With r2SCAN meta-GGA, we obtain for CaO$_{6}$Sb$_{2}$Sn in R3, No. 146 (+1.5% [1$\bar{1}$00]/[0001] shear strain) a lowest optical phonon at the zone centre (negative if imaginary) of 35.83 cm⁻¹, a mean electronic relative permittivity of 3.765 and a long-wavelength refractive index (mean over directions) of 1.940.

With r2SCAN meta-GGA, we obtain for Au$_{4}$Mn in I4/m, No. 87 (remark: without LO-TO splitting) a highest zone-center phonon of 159 cm⁻¹.

With rev-vdW-DF2, we obtain for Au4Ge4BiSb3 in P3m1 a density of states within about 0.4 eV of the Fermi level of 0.462 states/eV per atom.

With r2SCAN meta-GGA, we obtain for In$_{3}$LaY$_{2}$ in P4/mmm, No. 123 a density of 6.556 g/cm³, a mean distance to the nearest neighbour of 3.278 Å, a lattice constant a of 3.807 Å, a lattice constant c of 11.56 Å and a mean distance from the Y site to its 14 nearest neighbours of 3.490 Å.

Calculations on MgN$_{4}$SrTi$_{2}$ in P4mm, No. 99 with DFT (PBEsol) yield a formation energy of -1.31 eV per atom.

Calculations on Al$_{6}$NbTa in P4/mmm, No. 123 with r2SCAN meta-GGA (remark: doubtful) yield a resistivity from phonons at 300 K (in the basal plane) of 27.84 μΩ cm, a resistivity from phonons at 300 K (along c) of 24.60 μΩ cm, an electron-phonon coupling constant λ of 0.099 and an electrons' mean free path at 300 K of 35.86 nm.

With HSE06 hybrid DFT, we obtain for ZrRh2Cu in P4/mmm a volume of 14.7 Å³ per atom.

Calculations on BiIn$_{2}$S in R$\bar{3}$m, No. 166 with PET-OMat-S (machine-learned potential) yield a volume of 27.4 Å³ per atom.

With GFN1-xTB (tight binding), we obtain for rock-salt indium nitride in Fm$\bar{3}$m, No. 225 ((110) in-plane biaxial strain of -2.4%, no out-of-plane cell relaxation) a lowest optical phonon at the zone centre (negative if imaginary) of 268.6 cm⁻¹.

With PET-MAD-S 1.6 (machine-learned potential), we obtain for CuLaP in I4$_{1}$md, No. 109 (remark: without LO-TO splitting) a highest zone-center phonon of 284 cm⁻¹.

Calculations on Cu2TeBr6 in R-3 (-2.4% uniaxial strain along [1-100]) with HSE06+D3 (remark: doubtful: the cell may not be fully relaxed) yield a uniaxial stress, positive in tension of -0.573 GPa.

Calculations on B2 ruthenium aluminide in Pm$\bar{3}$m, No. 221 (+1% biaxial strain parallel to (110)) with PET-MAD-S 1.6 (machine-learned potential) yield a volume of 13.4 Å³ per atom. In the lab, unstrained RuAl (Pm-3m) shows a volume of 13.39 Å³/atom (diffraction).

Calculations on NiO$_{6}$Sc$_{2}$Si in R$\bar{3}$, No. 148 with DFT (PBEsol) yield an elastic constant C44 of 73.94 GPa, a highest zone-centre vibration of the computed cell of 741.5 cm⁻¹, a largest spin moment on one atom of 1.566 μB, a Poisson's ratio (Hill average) of 0.301, a longitudinal speed of sound in a polycrystal of 7.571 km/s and a transverse speed of sound in a polycrystal of 4.041 km/s.

With DFT (PBEsol), we obtain for C$_{2}$TaV in P4mm, No. 99 a lowest optical phonon at the zone centre (negative if imaginary) of 82.60 cm⁻¹.

Calculations on LaTi2Ga2 in I4/mmm with DFT (PBEsol) (remark: without LO-TO splitting) yield a highest zone-center phonon of 233 cm⁻¹.

Calculations on Ge$_{5}$Si$_{3}$W$_{4}$ in Imm2, No. 44 (under an applied pressure of 5 GPa) with BEEF-vdW yield a volume of 14.4 Å³ per atom.

Calculations on GeHf$_{2}$N in P6$_{3}$/mmc, No. 194 (-1.2% biaxial strain parallel to (0001)) with r²SCAN-L yield a volume of 15.0 Å³ per atom.

Calculations on Tl3NbO4 in Imm2 with SCAN+rVV10 yield a computed band gap of 2.58 eV.

With DFT (PBEsol), we obtain for Mn$_{4}$OsTa in F$\bar{4}$3m, No. 216 a Poisson's ratio (Hill average) of 0.297, a longitudinal speed of sound in a polycrystal of 6.169 km/s, a transverse speed of sound in a polycrystal of 3.316 km/s and an elastic Debye temperature of 481.3 K.

With vdW-DF-cx, we obtain for Ag$_{3}$Nb$_{4}$ in P6/mmm, No. 191 a density of states within about 0.2 eV of the Fermi level of 1.002 states/eV per atom.

Calculations on As$_{3}$B$_{4}$Bi$_{3}$Ga$_{2}$ in P3m1, No. 156 with MACE-MPA-0 (machine-learned potential) yield an elastic constant C44 of 29.50 GPa, a Poisson's ratio (Hill average) of 0.310, a longitudinal speed of sound in a polycrystal of 4.279 km/s, a transverse speed of sound in a polycrystal of 2.244 km/s and an elastic Debye temperature of 274.0 K.

With r2SCAN meta-GGA, we obtain for Ca$_{3}$Cu$_{2}$P$_{4}$Zn$_{2}$ in P$\bar{3}$m1, No. 164 (ε_[0001] = -1.5%, uniaxial) an energy relative to the unstrained cell of 1.419 meV/atom and a uniaxial stress, positive in tension of -1.642 GPa.

With SevenNet-0 (machine-learned potential), we obtain for CoP$_{2}$RhSr in I$\bar{4}$m2, No. 119 an elastic constant C44 of 9.51 GPa, a Poisson's ratio (Hill average) of 0.383, a longitudinal speed of sound in a polycrystal of 4.130 km/s, a transverse speed of sound in a polycrystal of 1.798 km/s and an elastic Debye temperature of 231.0 K.

With PET-OMAD-S (machine-learned potential), we obtain for rocksaline MgMoN$_{2}$ a lowest optical phonon at the zone centre (negative if imaginary) of 124.5 cm⁻¹.